First-principles data

Experimentally, MoTe2 (P63/mmc) has a volume of 24.96 Å³/atom (diffraction). We ran r2SCAN+rVV10 on 3R-MoTe2 and found that its average volume per atom is 25.8 Å3/atom.
We ran r2SCAN+SOC on TiCo2Si (Fm-3m) and found that its computed band-gap energy is 0.00 eV.
When SOI2 (No. 11) (on the lattice of SOBr2) is calculated with PBEsol+D3 (remark: doubtful: it relaxed to a cell whose proportions differ from the given one's by over 8%), the computed direct band gap is 0.901 eV.
When HfGeAs (P4/nmm) is calculated with DFT (LDA) (remark: doubtful: it includes the strain energy of another functional's geometry), the formation energy is -0.74 eV atom⁻¹.
We ran MACE-MPA-0+D3(BJ) (machine-learned potential) on HSbS2 (C2/m) and found that its average volume per atom is 21.5 Å3/atom.
We ran DFT-PBEsol on half-Heusler TiRhSb (No. 216) and found that its formation energy is -0.85 eV atom⁻¹.
In the lab, TiO2 (Pnma) shows a = 9.459, b = 2.958, c = 4.902 Å (diffraction, on the paper's own axes). In the lab, unstrained TiO2 (TiO2-R (ramsdellite), Pnma) shows a density of 3.87 g/cm³. We ran DFT-r2SCAN on ramsdellite-type TiO2 (+2.4% biaxial strain in the (100) plane) and found that its a-axis length is 9.241 Å, its unit-cell edge length b is 3.030 Å, its c-axis lattice parameter is 5.004 Å, its ρ_calc is 3.785 g/cm^3, its mean NN distance is 1.883 Å and its shortest O–X distance (X in the first shell) is 1.868 Å.
We ran r2SCAN+D4 on Bi2Sb4O8Se (P-1) and found that its hole conductivity effective mass (directional harmonic mean) is 1.095 m₀.
When CaZn3V2O8 (No. 166) is calculated with DFT-r2SCAN (remark: doubtful: the run may have ended in a false, metastable or unconverged electronic or spin state), the frequency of the highest optical mode at Γ in the computed cell is 733.1 cm⁻¹.
We ran DFT-HSE06 on Mn2B (No. 140) (on the lattice of Co2B) and found that its lowest ω_opt(Γ) (< 0 if imaginary) is -127.2 cm⁻¹.
We ran DFT-HSE06 on Ca2SSe (No. 123) and found that its computed band-gap energy is 3.21 eV.
We ran HSEsol on CoRh2Pt (No. 119) and found that its average DOS within approximately ±0.2 eV of the Fermi level is 0.660 states/eV per atom, its electron spin polarization in an energy window around EF is 15.33 % and its maximum site-projected spin moment is 2.458 μ_B.
We ran HSEsol on MnP-type WP (-1% uniaxial strain along [100]) and found that its average DOS within approximately ±0.2 eV of the Fermi level is 0.294 states/eV per atom.
We ran PBEsol+D3(BJ) on TlKF2 (No. 166) and found that its formation energy is -2.37 eV atom⁻¹.
We ran DFT-HSE06 on Hg3In3As2PSe3 (Cm) (+3% biaxial strain in the (010) plane) and found that its E_strain is 19.12 meV/atom and its average in-plane normal stress (+ tensile, − compressive) is 2.804 GPa.
We ran MACE-MPA-0 (machine-learned potential) on Na3AlGa2O6 (C2/m) and found that its average volume per atom is 10.4 Å3/atom.
When PbGeP2 (No. 122) is calculated with DFT-HSE06, the average volume per atom is 23.8 Å3/atom.
When RbRhS2 (No. 166) is calculated with DFT-HSE06, the computed direct band gap is 2.309 eV.
When ZrRuAl2 (No. 216) is calculated with DFT-PBEsol, the formation energy is -0.51 eV atom⁻¹.
We ran DFT (LDA) on ZrAgGa5 (No. 123) and found that its formation energy is -0.22 eV atom⁻¹.
We ran DFT-PBEsol on YZn5 (No. 191) and found that its formation energy is -0.31 eV atom⁻¹.
When CsScGeBr6 (No. 149) (at 2 GPa) is calculated with DFT-PBEsol, the average volume per atom is 32.6 Å3/atom.
We ran RPA@r2SCAN on PdCu (No. 166) and found that its E − E(CsCl-type) is 26.38 meV/atom.
We ran vdW-DF3-opt1 on Y2H2SeS3 (Pm) (+1.5% uniaxial strain along [010]) and found that its average volume per atom is 21.5 Å3/atom.
In experiments on Ca2SiO4 (I4/mmm), a = 3.564, c = 11.66 Å (powder). In experiments on Ca2SiO4 (phase not stated), the density is 3.27 g/cm³. We ran DFT-r2SCAN on K2NiF4-type Ca2SiO4 (No. 139) and found that its a-axis length is 3.566 Å, its c-axis lattice parameter is 11.64 Å, its ρ_calc is 3.864 g/cm^3, its mean NN distance is 1.941 Å, its shortest O–X distance (X in the first shell) is 1.783 Å and its largest O–ligand distance in the first coordination shell is 1.808 Å.
When InGaPBi (P2221) is calculated with DFT (LDA), the formation energy is -0.04 eV atom⁻¹.
We ran DFT-PBEsol on SrAg2Al3 (No. 191) and found that its average DOS within approximately ±0.2 eV of the Fermi level is 0.295 states/eV per atom, its G_Hill is 48.34 GPa, its E_Hill is 119.8 GPa, its c11 is 129.8 GPa, its c12 is 39.94 GPa and its c13 is 48.43 GPa.
When SrAl2TeSe3 (No. 39) is calculated with DFT-r2SCAN, the hole conductivity effective mass (directional harmonic mean) is 0.701 m₀, the G_Hill is 18.39 GPa, the E_Hill is 46.00 GPa, the frequency of the highest optical mode at Γ in the computed cell is 426.6 cm⁻¹, the excess enthalpy over a mechanical mixture of P4/nbm SrAl2Te4 and P4/nbm SrAl2Se4 is 16.88 meV/atom and the Poisson's ratio νH in the Hill approximation is 0.251.
We ran DD-RSH-CAM on CaThBr6 (No. 12) and found that its computed direct band gap is 6.322 eV.
When NaHS (No. 87) (+2.4% biaxial strain in the (001) plane) is calculated with DFT-PBEsol, the lowest ω_opt(Γ) (< 0 if imaginary) is 32.48 cm⁻¹, the mean clamped-ion dielectric constant is 3.644, the orientationally averaged refractive index in the long-wavelength limit is 1.909 and the optical anisotropy Δn (ne − no) is -0.114.
We ran DFT-r2SCAN on Hg2SeTe (No. 156) (at 0.5 GPa) (remark: without LO-TO splitting) and found that its highest phonon wavenumber at q = 0 (without LO–TO splitting) is 171 cm⁻¹.
We ran rev-vdW-DF2 on Al4BSb5 (No. 160) and found that its average DOS within approximately ±0.2 eV of the Fermi level is 0.038 states/eV per atom.